Simulation summary

At the mBEEF level, TlBa2SbO6 (I4/m, No. 87) (at a pressure of 12 GPa) shows a calculated minimum direct band gap of 1.260 eV.
At the DD-RSH-CAM level, Sr2STe (P4/mmm) (on the lattice of Ba2STe) shows a calculated minimum direct band gap of 3.577 eV.
According to WC, the potassium zinc antimonide K4ZnSb2 (R-3m, No. 166) ((10-10) plane strained biaxially by +2%) has a calculated minimum direct band gap of 0.821 eV.
At the B3PW91 level, GaIn3P2Sb2 (Cm, No. 8) shows a calculated minimum direct band gap of 0.637 eV.
At the HSEsol level, Mg2Zn2STe3 (Pmm2) (+2% uniaxial strain along [100]) shows a calculated minimum direct band gap of 2.045 eV.
At the GGA-PBEsol level, In2Al3As2Sb3 (R3m) (-4.5% biaxial strain in the (0001) plane, other dimensions held) shows a calculated minimum direct band gap of 0.485 eV.
According to SCAN+rVV10, CdI2-type HfSe2 (+1% uniaxial deformation along [0001], cell otherwise fixed) (remark: doubtful: the pseudopotential, basis or grid may have caused an error) has a calculated minimum direct band gap of 1.727 eV. Experimentally, unstrained HfSe2 (1T, P-3m1) has a smallest direct gap of 2.02 eV (reflectivity).
At the r2SCANh level, the zinc indium titanium oxide ZnIn2TiO6 (R3, No. 146) (-4.5% [0001] uniaxial strain) shows a calculated minimum direct band gap of 3.975 eV.
According to SCAN+rVV10, wurtzite ZnO (shear strain of +6.75% between the [0001] and [1-100] directions) has a calculated minimum direct band gap of 1.092 eV. In experiments on unstrained ZnO (P63mc), the band gap is 3.35 eV (300 K).
At the HSE level, Sc7GaN8 (P4/mmm) shows a calculated minimum direct band gap of 1.016 eV.
At the GGA-PBEsol level, HfRb2Cl2I4 (C2/m, No. 12) shows a calculated minimum direct band gap of 2.317 eV.
According to HSE06+D3(BJ), SbInSe2Te (Cm, No. 8) has a calculated minimum direct band gap of 0.204 eV.
At the B3PW91 level, SnCdPAs (I2_12_12_1, No. 24) shows a calculated minimum direct band gap of 0.952 eV.
According to vdW-DF2, SnBi4S7 (P-3m1) (-2.4% uniaxial strain along [11-20]) has a calculated minimum direct band gap of 0.736 eV.
According to r2SCAN+SOC, the beryllium cadmium tin phosphide BeCdSn2P4 (I-4, No. 82) has a calculated minimum direct band gap of 1.155 eV.
At the HSE level, Ti2SiGe3 (P3m1, No. 156) shows a calculated minimum direct band gap of 0.866 eV.
According to HSE, the magnesium gallium tin arsenide MgGa2SnAs4 (I-42m, No. 121) has a calculated minimum direct band gap of 1.119 eV.
At the sX-LDA level, PbTe2 (Pa-3) shows a calculated minimum direct band gap of 0.633 eV.
At the HSE level, HfLi2RbCsSe4 (P2, No. 3) shows a calculated minimum direct band gap of 3.700 eV.
According to HSEsol, Ca2SF2 (P-3m1, No. 164) (shear strain of +1.5% between the [0001] and [1-100] directions) has a calculated minimum direct band gap of 4.670 eV, an E_strain of 0.620 meV atom⁻¹ and a σ_shear of 0.785 GPa.
According to PBEsol0, Ag2Sc2S3Se (C2) has a calculated minimum direct band gap of 3.724 eV.
According to N12, Ga3P2Sb (I-4m2) (at 3 GPa) has a calculated minimum direct band gap of 0.721 eV. Measurements on Ga3P2Sb (alloy, F-43m) find a band gap of 1.65 eV (film).
At the HSE level, Na6OTe2 (Fm-3m, No. 225) shows a calculated minimum direct band gap of 1.651 eV and a directionally averaged hole effective mass (harmonic mean) of 0.826 m0.
According to r2SCAN+SOC, the barium calcium telluride Ba4CaTe5 (I4/mmm, No. 139) has a calculated minimum direct band gap of 1.671 eV.
According to LDA, half-Heusler LuNiSb (F-43m) (at 2 GPa) has a calculated minimum direct band gap of 1.342 eV.
According to HSE, Li3H2F (Immm, No. 71) has a calculated minimum direct band gap of 6.229 eV, a directionally averaged hole effective mass (harmonic mean) of 0.839 m0, a Voigt–Reuss–Hill shear modulus of 44.90 GPa, an isotropic Young's modulus in the Voigt–Reuss–Hill (VRH) scheme of 102.0 GPa, a VRH Poisson's ratio of 0.137 and a longitudinal wave velocity of the polycrystalline aggregate of 8.617 km s⁻¹.
At the WC level, Zn3STe2 (Imm2, No. 44) shows a calculated minimum direct band gap of 0.926 eV.
According to HSE, n = 3 Ruddlesden–Popper Ti3Sr4O10 ((001) plane strained biaxially by +0.5%) has a calculated minimum direct band gap of 3.657 eV.
At the PBEsol0+SOC level, CdB2O4 (Cccm, No. 66) (+1.6% uniaxial deformation along [100], cell otherwise fixed) shows a calculated minimum direct band gap of 5.536 eV.
According to RS-DDH+SOC, the bismuth rhodium chloride BiRhCl6 (C2, No. 5) has a calculated minimum direct band gap of 3.453 eV.
At the HSE level, the magnesium cadmium zinc sulfide MgCd2ZnS4 (P-42m, No. 111) shows a calculated minimum direct band gap of 2.863 eV and a directionally averaged hole effective mass (harmonic mean) of 0.476 m0.
At the HSE level, ZnHg2MgCd2S6 (Cm, No. 8) ((001) plane strained biaxially by -3%) shows a calculated minimum direct band gap of 1.816 eV.